First-principles data

According to evGW@r²SCAN, In2BiSbS6 (Pmn21) (+1.5% biaxial strain in the (100) plane, other dimensions held) has a calculated bandgap energy of 2.7 eV.
At the TM level, tetragonal Cd₄HgSeTe₄ (I4̄) shows a calculated bandgap energy of 0.6 eV.
According to rVV10, GeBi2SeTe3 (R3m) (+2.4% biaxial strain in the (11-20) plane) has an elastic strain energy of 7.189 meV per atom and a mean in-plane stress (negative in compression) of 1.389 GPa.
According to HISS, tetragonal CaLaPrZn (I4/mmm) has a net magnetization of 0.6 μB per atom.
At the MACE-MPA-0 (machine-learned potential) level, tetragonal ordered Hf₀.₂₅Ti₀.₇₅Zn (I4/mmm) shows a lowest zone-centre optic mode frequency (negative when imaginary) of 65.78 cm-1.
At the HSE level, orthorhombic Sr₂PtO₄ (Cmmm) shows a calculated minimum direct band gap of 2.881 eV.
At the GGA-PBEsol level, trigonal PdCu₂ (P3̄m1) shows an average volume per atom of 13 Å^3/atom.
According to PET-OMAD-S (machine-learned potential), monoclinic Nb₈Ni₃Ru (C2/m) (-2% (001) biaxial strain) has a lowest zone-centre optic mode frequency (negative when imaginary) of 47.34 cm-1.
According to r²SCAN, Ti2NbSi2 (P4/mbm) (+3% uniaxial strain along [110]) (remark: without LO-TO splitting) has a highest Γ-point phonon frequency of 472 cm-1.
According to optB86b-vdW, tetragonal ZnGa₂SiAs₄ (I4̄2m) (+1% (100) biaxial strain) has a calculated minimum direct band gap of 0.581 eV.
According to GGA-PBEsol, hexagonal Hf₄GaAlN₂ (P6̄m2) (in the Ti₄GaAlN₂ lattice) has an electron-phonon resistivity at 300 K of 17 micro-ohm cm.
According to Tersoff (force field), tetragonal Ge (P4₃2₁2) (+3% (001) biaxial strain) has an average volume per atom of 22 Å^3/atom. Measurements on unstrained Ge (P43212) find a volume of 20.45 Å³/atom (diffraction).